First-principles data

1. NiZnNa<sub>2</sub>O<sub>4</sub> (P2/m): r²SCAN (remark: the magnetic order is undecided) net moment 0.01 μB per atom
2. Cd<sub>2</sub>Sb<sub>4</sub>SiBr<sub>8</sub> (P3m1): r²SCAN+rVV10 net moment 0.00 μB per atom
3. CdAs<sub>2</sub>O<sub>6</sub> (P6<sub>3</sub>/mcm): r²SCAN+rVV10 net moment 0.00 μB per atom
4. SnPdTa<sub>6</sub> (Pmma): r²SCAN net moment 0.00 μB per atom
5. Al7GeW12O48 (P1): r²SCAN net moment 0.00 μB per atom
6. WMg<sub>3</sub>O<sub>6</sub> (R3): HSE net moment 0.00 μB per atom
7. Nb<sub>6</sub>K<sub>2</sub>P<sub>3</sub>S<sub>6</sub> (P6<sub>3</sub>/mcm): r²SCAN net moment 0.00 μB per atom
8. beta-V<sub>2</sub>Zn<sub>2</sub>O<sub>7</sub> (C2/m): r²SCAN net moment 0.00 μB per atom
9. anatase TiO<sub>2</sub>: HSE net moment 0.00 μB per atom
10. CrMo<sub>3</sub>Si<sub>8</sub> (P4/mmm): r²SCAN net moment 0.00 μB per atom
11. 1T-CrTe<sub>2</sub> (P-3m1): r²SCAN+D4 (remark: the magnetic order is undecided) net moment 0.85 μB per atom [measured: saturation moment per atom = 0.5667 μB]
12. RhSiTe (P-3m1): r²SCAN+rVV10 net moment 0.00 μB per atom
13. Al<sub>8</sub>GaIn<sub>7</sub>As<sub>16</sub> (P-4): r²SCAN net moment 0.00 μB per atom
14. B6PoO12 (R-3): r²SCAN+rVV10 net moment 0.00 μB per atom
15. Li<sub>4</sub>NaCs<sub>2</sub>SbTe<sub>2</sub> (P4/nmm): HSE06+D3 net moment 0.00 μB per atom
16. Nb<sub>11</sub>AuLi<sub>60</sub>O<sub>60</sub> (P2/m): r²SCAN net moment 0.00 μB per atom
17. Zn<sub>3</sub>Cs<sub>2</sub>Se<sub>4</sub> (Ibam): r²SCAN+rVV10 net moment 0.00 μB per atom
18. Ca8Hf3GeO16 (P21/m): HSEsol net moment 0.00 μB per atom
19. Ta5Te4 (I4/m): GGA-PBEsol net moment 0.00 μB per atom
20. Co<sub>4</sub>Hf<sub>3</sub>Sb<sub>3</sub> (P3m1): r²SCAN (remark: the magnetic order is undecided) net moment 0.30 μB per atom
21. Cd<sub>3</sub>B<sub>4</sub>O<sub>9</sub> (Cmm2): HSE net moment 0.00 μB per atom
22. InPt<sub>7</sub>Nd<sub>12</sub> (I4/mcm): r²SCAN (remark: 4f moments left out) net moment 0.00 μB per atom
23. Cu<sub>12</sub>Ni<sub>4</sub>Tb<sub>7</sub>CsSi<sub>14</sub>Sb<sub>2</sub> (P4/mmm): r²SCAN (remark: 4f moments left out) net moment 0.00 μB per atom
24. AlCr<sub>2</sub> (I4/mmm): r²SCAN net moment 0.00 μB per atom